Simulation summary

Within AM05, SrCuO$_{6}$I (space group P312) (uniaxially strained by +1.5% along [1-100]) (remark: doubtful) is found to have a volume of 14.0 Å³ per atom.
CoPtF$_{6}$ (space group R-3) (under biaxial strain of +1.6% in the (10-10) plane) was studied in r2SCAN, where its largest spin moment on one atom equals 2.691 μB, its energy relative to the unstrained cell equals 1.659 meV/atom and its mean in-plane stress, positive in tension equals 1.358 GPa.
monoclinic Al2SSeTe (space group Cc) was studied in r2SCAN, where its formation energy equals -0.97 eV per atom.
BeTe (space group F-43m) (uniaxially strained by +1% along [001]) was studied in r2SCAN, where its mean lattice thermal conductivity at 300 K equals 76.39 W/(m K), its lattice thermal conductivity across the c axis at 300 K equals 76.62 W/(m K), its lattice thermal conductivity along the c axis at 300 K equals 75.92 W/(m K) and its mean lattice thermal conductivity at 300 K with a single isotope of each element equals 150.5 W/(m K).
Within PBEsol, Rb2PdF2Br2 (space group Pmm2) is found to have a formation energy of -1.71 eV per atom.
Within PBEsol, Ga$_{2}$Se$_{2}$Te (space group Immm) (constrained to the Sc$_{2}$Se$_{2}$Te lattice) is found to have a density of states within about 0.2 eV of the Fermi level of 0.713 states/eV per atom.
YPSe$_{4}$ (space group P-1) (1 GPa) was studied in LDA, where its computed band gap equals 1.04 eV.
Within MACE-MPA-0 (machine-learned potential), Zr$_{4}$AsC$_{2}$S (space group P-6m2) is found to have a lowest optical phonon at the zone centre (negative if imaginary) of 85.41 cm⁻¹.
Within PBEsol, Ca$_{2}$Sn$_{3}$O$_{8}$ (space group C2/m) (uniaxially strained by +1% along [010]) is found to have a computed band gap of 2.57 eV.
Ga2AlN3 (space group I-4m2) (+1.6% uniaxial strain along [110]) was studied in LDA, where its computed smallest direct gap equals 2.498 eV. Experimentally, Ga2AlN3 (alloy, P63mc) has a band gap of 4.09 eV (film, photoluminescence peak).
Within r2SCAN+D3(BJ)-ATM+SOC, La$_{2}$Pd$_{2}$GeAs (space group P-6m2) (1 GPa) is found to have a computed band gap of 0.00 eV.
alpha-FeSi$_{2}$ was studied in HSEsol (remark: without LO-TO splitting), where its highest zone-center phonon equals 590 cm⁻¹.